cubic CdO (#225); B3LYP; Debye temperature 350 K [expt.: Debye temperature 255 K (NaCl type, 298 K, diffraction, X-ray Debye-Waller factors)]
cubic EuRu₄Sb₁₂ (#204); r2SCANh; Debye temperature 292 K [expt.: Debye temperature 262 K (filled skutterudite, single crystal, calorimetric, with separate Einstein mode)]
tetragonal gamma-LiAlO₂; HSE06; Debye temperature 701 K [expt.: LiAlO2 (phase not stated): Debye temperature 676 K (calorimetric, low-temperature heat capacity)]
cubic LaV₂Al₂₀ (#227); r2SCANh; Debye temperature 584 K [expt.: Debye temperature 430 K (CeCr2Al20-type cubic, powder, calorimetric, heat capacity)]
blue gold (AuIn₂); r2SCAN0; Debye temperature 188 K [expt.: Debye temperature 187 K (CaF2 type, calorimetric, from 1.4-4.2 K heat capacity, low-temperature calorimetry)]
rock-salt VO (Fm-3m); HSE06; Debye temperature 663 K [expt.: Debye temperature 614 K]
cubic SrF₂ (#225); B3LYP; Debye temperature 369 K [expt.: Debye temperature 380 K]
cubic La₃Te₄ (#220); HSEsol; Debye temperature 205 K [expt.: Debye temperature 205 K (calorimetric, low-temperature heat capacity)]
C15 HfV2 (Fd-3m); r2SCAN; Debye temperature 255 K [expt.: Debye temperature 187 K (Laves phase, calorimetric)]
α-NbO2 (I41/a); r2SCAN; Debye temperature 576 K [expt.: Debye temperature 597 K (from elastic constants, from low-temperature ultrasonic elastic constants)]
PbTaSe2 (P-6m2); HSEsol; Debye temperature 191 K [expt.: Debye temperature 145 K (single crystal, calorimetric, low-temperature heat capacity)]
B1 LiCl; r2SCANh; Debye temperature 435 K [expt.: Debye temperature 422 K]
LaIn3 (Pm-3m); r2SCANh; Debye temperature 230 K [expt.: Debye temperature 170 K (AuCu3 type, calorimetric, fit to heat capacity over 7-300 K)]
Pd2Si (P-62m); HSE06+D3; Debye temperature 362 K [expt.: Debye temperature 337 K (calorimetric, low-temperature specific heat)]
tetragonal BaMn₂Sb₂ (#139); r2SCAN0; Debye temperature 206 K [expt.: Debye temperature 207 K (tetragonal ThCr2Si2-type, calorimetric, PPMS calorimetry)]
CsCl-type CsI (#221); PBE0; Debye temperature 106 K [expt.: Debye temperature 124 K (single crystal)]